DFT results

vdW-DF3-opt2 run on Ga4AlP3As2 (Imm2, No. 44) (remark: doubtful: it includes the strain energy of another functional's geometry) finished: heat of formation = -0.42 eV per atom
DFT (PBEsol) run on Sc4GaB3O12 (P-1, No. 2) finished: Debye temperature ΘD from the average sound velocity = 416.4 K
DFT (PBEsol) run on TaNiB4 (Cmmm, No. 65) finished: bulk elastic modulus = 286 GPa
r2SCAN meta-GGA run on MgHg2WN4 (I-42m, No. 121) (remark: without LO-TO splitting) finished: ω_max(Γ) = 871 cm^-1
r2SCAN+D3(BJ) run on Ag4TeSe (P4mm) finished: computed direct band gap = 1.586 eV
DFT (PBEsol) run on Sc2Te2O6ClF (Pm, No. 6) finished: directionally averaged hole effective mass (harmonic mean) = 2.673 m0, Hill-averaged shear modulus GH = 16.86 GPa, E_Hill = 44.33 GPa, VRH Poisson's ratio = 0.315, polycrystalline longitudinal sound velocity = 3.948 km/s
r2SCAN+D3(BJ) run on RbSbO2 (C2/c, No. 15) finished: heat of formation = -1.67 eV per atom
PET-OMat-S (machine-learned potential) run on SnB2TiS6 (R-3, No. 148), +1% biaxial strain in the (0001) plane finished: strain energy per atom = 1.287 meV atom⁻¹, average in-plane normal stress (+ tensile, − compressive) = 1.038 GPa
HSEsol run on ZrNbWPd (Immm), +2% uniaxial strain along [010], other dimensions held finished: computed E_gap = 0.00 eV
PET-MAD-S 1.6 (machine-learned potential) run on Sc6AsPS4 (C2/m) finished: heat of formation = -1.99 eV per atom
BLYP run on tetragonal Pt2Si finished: lowest zone-center optical phonon frequency (negative if imaginary) = 100.2 cm^-1
DFT (PBEsol) run on cinnabar CdTe (P3121), +2.4% biaxial strain in the (10-10) plane, other dimensions held (remark: without LO-TO splitting) finished: ω_max(Γ) = 150 cm^-1; vs measured: unstrained CdTe (F-43m): highest zone-centre phonon 141 cm⁻¹ (Raman scattering)
BEEF-vdW run on Ni3PtAl8 (Pm-3m, No. 221) (remark: doubtful) finished: highest zone-center phonon frequency of the computed cell = 349.4 cm^-1
HSE06 hybrid DFT run on Na2Cu2ZrTe4 (C2/m, No. 12) finished: atomic volume = 26.0 Å³ per atom
vdW-DF-cx run on Sc3Ag2Zn (P4/mmm, No. 123), on the lattice of Sc3Ni2Zn finished: D(E) averaged from about 0.2 eV below to about 0.2 eV above EF = 0.799 states/eV per atom
AM05 run on TiNbPtAl5 (Pmm2, No. 25) finished: D(E) averaged from about 0.2 eV below to about 0.2 eV above EF = 0.494 states/eV per atom
rVV10 run on SrGe2I6 (C2/m, No. 12) finished: bulk elastic modulus = 17 GPa
DFT (PBEsol) run on CaMgTl2Br6 (R-3, No. 148) finished: ε∞ (isotropic average) = 4.044, long-wavelength refractive index n∞ averaged over polarisation directions = 2.011, optical birefringence (extraordinary minus ordinary) = -0.060
DFT (PBEsol) run on NaBiTe2 (R3m), on the lattice of InBiTe2 finished: computed E_gap = 0.87 eV
DFT (PBEsol) run on Ga2Al2P3Sb (C2, No. 5), at 6 GPa finished: lowest zone-center optical phonon frequency (negative if imaginary) = 75.22 cm^-1
BEEF-vdW run on CsBaCl3 (P4/mbm) finished: electron effective mass m* = 0.47 m0
HSE06 hybrid DFT run on MoRu4Al3 (P4/mmm, No. 123) finished: atomic volume = 13.5 Å³ per atom
PBEsol+D3(BJ) run on wurtzstannite Cu2CdGeS4 finished: computed E_gap = 0.35 eV; vs measured: band gap 2.05 eV (orthorhombic wurtzite-like, quoted from earlier experiment)
HSE06 hybrid DFT run on Pb2MgSSe2 (Imm2, No. 44), -0.75% uniaxial strain along [100] finished: computed direct band gap = 1.640 eV